First-principles data

Task: estimate the SevenNet-0 (machine-learned potential) result for Pb3SeTe2 (I4/mmm).
Answer: ΔEf -0.48 eV per atom

Task: estimate the SCAN result for Bi2WO6 (Aea2, No. 41) (-3% biaxial strain parallel to (001)).
Answer: theoretical minimum direct energy gap 2.427 eV

Q: What does SCAN+rVV10 give for Zr2N2Te (Immm, No. 71) (remark: doubtful: it includes the strain energy of another functional's geometry)?
A: The total-energy difference E − E_P63/mmc is 41.21 meV atom⁻¹.

Q: What does DFT-PBEsol give for KYS2 (P63/mmc, No. 194)?
A: The mass per unit volume is 3.185 g/cc, the mean nearest-neighbour distance is 2.841 Å, the lattice parameter a is 3.988 Å, the c is 14.55 Å and the average distance from the Y site to its 6 nearest neighbors is 2.736 Å.

Q: What does PET-OMat-S (machine-learned potential) give for Ba3NiO4 (R-3c, No. 167)?
A: The average volume per atom is 19.2 Å³/atom.

Q: What does hybrid DFT (HSE06) give for Sr2CdH6 (P-3m1) (on the lattice of Sr2MgH6)?
A: The theoretical E_gap is 1.89 eV.

Q: What does HSE12 give for NbRh2 (Fd-3m) (on the lattice of NbCo2)?
A: The average DOS within approximately ±0.2 eV of the Fermi level is 0.737 states/eV per atom, the GH is 201.0 GPa, the aggregate Young's modulus Y (VRH) is 546.0 GPa, the elastic constant C11 is 843.5 GPa, the elastic constant C12 is 540.6 GPa and the elastic constant C44 is 242.9 GPa.

Task: estimate the DFT-PBEsol result for Hf2N (I41/amd) (+2.4% uniaxial strain along [110]).
Answer: theoretical E_gap 0.00 eV

Task: estimate the HISS result for MnCoGe (P63/mmc, No. 194) (uniaxial strain ε = -0.75% along [11-20]).
Answer: net magnetic moment μ 1.50 μ_B/atom
Measurements on unstrained MnCoGe (Ni2In type, P63/mmc) find a saturation moment per atom of 0.92 μB.

Q: What does DFT (r2SCAN) give for Ru2Ni2Ge3Si (Pm)?
A: The average DOS within approximately ±0.2 eV of the Fermi level is 0.313 states/eV per atom.

Q: What does hybrid DFT (HSE06) give for MgPb4S5 (R-3m, No. 166)?
A: The lattice parameter a is 4.096 Å, the c is 50.91 Å, the mass per unit volume is 6.825 g/cc, the mean nearest-neighbour distance is 2.886 Å, the shortest Mg–neighbor distance in the first coordination shell is 2.726 Å and the first-shell Mg bond distance (max.) is 2.726 Å.

Q: What does DFT-PBEsol give for MoFeIr2 (P4/mmm, No. 123) (uniaxial [001] strain of +2.4%, laterally clamped)?
A: The average DOS within approximately ±0.2 eV of the Fermi level is 0.757 states/eV per atom, the average Fermi velocity is 3.975 10⁵ m/s, the E_strain is 12.85 meV atom⁻¹ and the uniaxial normal stress (compression negative) is 12.56 GPa.

Q: What does DFT (LDA) give for Cs2GeCl5Br (I4mm, No. 107)?
A: The me* is 0.74 mₑ.

Q: What does hybrid DFT (HSE06) give for Ti6RuTeSe (P-62m, No. 189)?
A: The theoretical E_gap is 0.00 eV.

Task: estimate the rMS-RPBEl result for CoGaGe (P4/nmm, No. 129) (+2.4% biaxial strain parallel to (001)).
Answer: average DOS within approximately ±0.2 eV of the Fermi level 0.335 states/eV per atom, spin polarisation near the Fermi level 13.44 % and largest local spin magnetic moment μ_spin 0.682 μB

Task: estimate the hybrid DFT (HSE06) result for Sr3As2 (Fdd2, No. 43).
Answer: theoretical minimum direct energy gap 1.575 eV and mh* (harmonic average over directions) 1.907 mₑ

Task: estimate the hybrid DFT (HSE06) result for LaTlSeTe (P-6m2).
Answer: average volume per atom 35.2 Å³/atom

Task: estimate the WC result for CsCl-type RhIn (Pm-3m, No. 221) (-1.5% biaxial strain parallel to (001)).
Answer: average volume per atom 16.4 Å³/atom
In the lab, unstrained RhIn (Pm-3m) shows a volume of 16.32 Å³/atom (diffraction).

Task: estimate the GFN1-xTB (tight binding) result for TaSi3C4 (Amm2, No. 38) (at a pressure of 6 GPa).
Answer: average volume per atom 11.6 Å³/atom

Task: estimate the DFT (r2SCAN) result for Ni2AgAl4 (R3m, No. 160).
Answer: mass per unit volume 5.600 g/cc, mean nearest-neighbour distance 2.526 Å, lattice parameter a 2.798 Å, c 43.73 Å and average distance from the Ag site to its 12 nearest neighbors 2.774 Å

Q: What does rMS-RPBEl give for Ba3FeSb2O6 (P-3m1, No. 164) (remark: doubtful: it includes the strain energy of another functional's geometry)?
A: The ΔEf is -1.70 eV per atom.

Q: What does DFT (r2SCAN) give for Cs3CrO8 (I-42m, No. 121)?
A: The average volume per atom is 18.2 Å³/atom.

Q: What does DFT-PBEsol give for Li2O (Pnma, No. 62)?
A: The median optical transition energy E_med is 9.148 eV.

Q: What does DFT (LDA) give for Hf3Te2 (I4/mmm, No. 139) (uniaxial [100] strain of +2.25%, laterally clamped)?
A: The average DOS within approximately ±0.2 eV of the Fermi level is 0.499 states/eV per atom.

Task: estimate the DFT-PBEsol result for Sc2Ni3 (Cmce, No. 64).
Answer: Debye temperature from elastic wave velocities 346.8 K

Task: estimate the r²SCAN+rVV10 result for Hf2WSe3Te3 (P3m1) (remark: doubtful: two programs disagree under rev-vdW-DF2).
Answer: c 19.61 Å

Q: What does DFT (r2SCAN) give for La2Pt4InSi3 (P-4m2, No. 115) (-1% biaxial strain parallel to (001))?
A: The out-of-plane strain normal to (001) is 1.235 %.

Q: What does DFT (LDA) give for Fe2S3 (C2/m, No. 12) (remark: doubtful: it includes the strain energy of another functional's geometry)?
A: The ΔEf is -0.51 eV per atom.

Q: What does DFT (LDA) give for Sn4Pb (P-3m1, No. 164) (lattice fixed to that of In4Pb)?
A: The average DOS within approximately ±0.2 eV of the Fermi level is 0.521 states/eV per atom.

Q: What does hybrid DFT (HSE06) give for HfReSe3Te (P3m1, No. 156)?
A: The average DOS within approximately ±0.2 eV of the Fermi level is 0.237 states/eV per atom, the spin polarisation near the Fermi level is 21.63 % and the largest local spin magnetic moment μ_spin is 2.183 μB.

Task: estimate the hybrid DFT (HSE06) result for Na2SnF6 (P-31m, No. 162).
Answer: average volume per atom 13.9 Å³/atom

Q: What does hybrid DFT (HSE06) give for Ti3MoC4 (I4/mmm, No. 139)?
A: The average volume per atom is 9.9 Å³/atom.